Simulation summary

According to DFT-LDA, LaTiNbO6 in Pna21 has a calculated smallest direct gap of 2.95 eV. At the r2SCAN meta-GGA level, Tl$_{2}$HgSnSe$_{4}$ in I-42m shows an electronic part of the relative permittivity (ε$_{el}$) of 9.27. At the r2SCAN+rVV10 level, CaLa$_{3}$ON$_{3}$ in I-43m shows a net spin moment of 0.00 μB per atom. According to r2SCAN meta-GGA, Li$_{2}$CuAs in F-43m (remark: without LO-TO splitting) has a highest phonon wavenumber at q = 0 (without LO–TO splitting) of 401 cm-1. At the DFT (PBEsol) level, TaVC$_{2}$ in R-3m (wavelength: 633, thickness: 10) shows a b* component in CIE L*a*b* color space of 4, a C* (CIE L*C*h) of 4, a fraction of incident solar radiation absorbed by a flat surface of 42 %, a visible light transmission (VLT) at 10 nm film thickness of 28 %, a spectral width of the hyperbolic region of 0.00 eV and a polarization contrast in reflectance at 633 nm of 2 points. At the r2SCAN+rVV10 level, TlInSeS in P63/mmc shows an electron effective mass for density of states calculations of 1.39 m₀, an electron effective mass in the lightest direction of 0.32 m₀, an effective electron mass m$_{n}$* in the direction of largest mass of 1.20 m₀, a CB to CB+1 separation ΔE at the CBM k-point of 0.00 eV, a m*$_{DOS}$,h of 1.17 m₀ and a lowest hole effective mass in any crystal direction of 0.14 m₀. According to PET-MAD, Zr$_{7}$B$_{10}$N$_{2}$ in R-3m (temperature: 1200) has a mean α$_{L}$ (300–1200 K) from uMLIP molecular dynamics of 8.4 ppm/°C and a thermal expansion anisotropy (max − min over the cell axes) from 300 K to 1200 K in MD with a universal interatomic potential of 0.8 ppm/°C. At the r2SCAN meta-GGA level, NiCuAl2 in Fm-3m shows a calculated band gap of 0.00 eV. According to r2SCAN+rVV10, Cs$_{2}$K$_{2}$TiO$_{4}$ in I-42m has a mean atomic volume of 25.6 Å³/atom. According to HSE06 hybrid DFT, LaCo$_{4}$Si$_{3}$P$_{9}$ in R3 has a calculated band gap of 0.06 eV. According to r2SCAN meta-GGA, ThAsSe in P4/nmm has a calculated band gap of 0.00 eV. In the lab, ThAsSe (P4/nmm) shows a band gap of 0 eV (metallic, no gap). At the r2SCAN meta-GGA level, NaW$_{4}$O$_{8}$ in I4/m shows a mean atomic volume of 11.2 Å³/atom. At the r2SCAN+rVV10 level, RbHSe in Pmc2$_{1}$ shows a mean atomic volume of 24.4 Å³/atom. According to r2SCAN meta-GGA, Hg2Sb4O5Br4 in C2 has a density ρ of 5.48 g/cm3 and an E$_{coh}$ of 3.09 eV/atom. According to DFT (PBEsol), H-phase Ti$_{2}$CS has an isochoric thermal pressure coefficient γ$_{V}$ at room temperature calculated with PBEsol of 3.94 MPa/K. According to r2SCAN+rVV10, Sn$_{3}$IrPO$_{4}$ in R3 has a calculated band gap of 1.45 eV.